Computed values

[LAK] orthorhombic Ta₃N₅: average volume per atom = 13.0 Å^3/atom; vs experimental value: volume 12.82 Å³/atom (diffraction)
[PBE] blue vitriol (CuSO₄·5H₂O): cell parameter a = 5.989 Å, cell parameter along the b axis = 6.063 Å, lattice parameter c = 11.347 Å, lattice angle α = 78.89 °, crystallographic angle β = 81.96 °, γ = 74.40 °; vs experimental value: a = 5.968, b = 6.096, c = 10.637 Å (single crystal, 100 K, single-crystal X-ray diffraction, on the paper's own axes)
[OFR2] HgF (I4/mmm): enthalpy of formation = -1.20 eV atom⁻¹; vs experimental value: formation enthalpy -242.7 kJ/mol (tetragonal, 298 K)
[B3LYP] MnI₂ (P3̄m1) (remark: it relaxed far from the starting structure): average volume per atom = 59.5 Å^3/atom
[HSEsol] alpha-quartz-type GaAsO4 (P3121): G (polycrystalline average) = 23.0 GPa, aggregate Young's modulus = 56.5 GPa, Poisson's ratio (polycrystalline average) = 0.227, C11 = 52.5 GPa, C12 = 19.4 GPa, C13 = 21.1 GPa; vs experimental value: C11 59.32 GPa (single crystal, Brillouin spectroscopy), C12 21.1 GPa (single crystal, Brillouin spectroscopy)
[G0W0@PBE] β-SrCN₂, geometry optimized with r2SCAN: calculated energy band gap = 5.30 eV
[evGW0] zinc blende ZnTe, r2SCAN+rVV10 optimized structure: calculated energy band gap = 2.78 eV; vs experimental value: band gap 2.25 eV (cubic, 300 K)
[BLYP] beta-K2SO4-type Ba₂SiO₄: enthalpy of formation = -3.07 eV atom⁻¹; vs experimental value: formation enthalpy -2297 kJ/mol (298 K, calorimetry)
[DD-RSH-CAM with spin-orbit coupling] KV₂O₄(IO₃)₃ (Ima2), geometry optimized with r2SCAN: calculated smallest direct gap = 3.98 eV
[revPBE+D3] CsLiSO₄ (Pnma): cell parameter a = 8.794 Å, cell parameter along the b axis = 5.502 Å, lattice parameter c = 9.667 Å; vs experimental value: a = 8.809, b = 5.449, c = 9.444 Å (diffraction, on the paper's own axes)
[BEEF-vdW] LuIr2 (Fd-3m): average volume per atom = 17.9 Å^3/atom; vs experimental value: volume 17.30 Å³/atom (diffraction)
[HSE06] beta-HfB₂O₅: average volume per atom = 8.5 Å^3/atom
[r2SCAN] hexagonal NiS (remark: in its own antiferromagnetic order): net magnetization = 0.00 μB per atom
[PBE] FeSO₄ (Pnma) (remark: in its own antiferromagnetic order): net magnetization = 0.00 μB per atom
[vdW-DF-cx] rock salt CaO (Fm3̄m): speed of sound for longitudinal waves = 8.05 km s⁻¹, shear wave velocity = 4.86 km s⁻¹, Debye temperature (ΘD) = 670 K; vs experimental value: longitudinal speed of sound 8.155 km/s (rock salt, 298 K, Hill average of single-crystal constants, ultrasonic pulse), transverse speed of sound 4.739 km/s (rock salt, 273 K, Hill average of single-crystal constants, ultrasonic pulse), Debye temperature 674.4 K (rock salt, 298 K, from elastic constants, Hill average, pulse ultrasonics)
[vdW-DF2] Pb2MnO4 (P-421c) (remark: in its own antiferromagnetic order): net magnetization = 0.00 μB per atom
[r²SCAN+D3] MgBr2 (P-3m1): average volume per atom = 26.5 Å^3/atom
[PBE+U] ZrW₂O₈ (P2₁3): C33 = 143 GPa, C44 = 26.8 GPa, C66 = 26.8 GPa; vs experimental value: C44 26.2 GPa (alpha, cubic, single crystal, 300 K, pulse-echo ultrasound)
[MS2] CaMgSi (Pnma): speed of sound for longitudinal waves = 7.16 km s⁻¹, shear wave velocity = 4.49 km s⁻¹, Debye temperature (ΘD) = 519 K
[r²SCAN0] IrS₂ (Pnma): enthalpy of formation = -0.65 eV atom⁻¹; vs experimental value: formation enthalpy -133.1 kJ/mol, or -0.4598 eV/atom (298.15 K)
[revPBE+D3] mcconnellite (CuCrO₂) (remark: the highest polar mode's): transverse optical phonon frequency at the Γ point = 675 cm-1
[r²SCAN+D4] β-K₂CrO₄ (remark: the highest of several in any direction): wavenumber of the LO mode at the zone centre = 993 cm-1
[SCAN] Ga₂Sn₂S₅ (Pna2₁): cell parameter a = 12.527 Å, cell parameter along the b axis = 6.294 Å, lattice parameter c = 10.909 Å; vs experimental value: a = 12.41, b = 6.22, c = 10.88 Å (diffraction, on the paper's own axes)
[HSE06+D3] columbite CoNb₂O₆ (remark: D3 may have made this false; of the electrons alone, at long wavelengths): RI = 2.22, birefringence = 0.116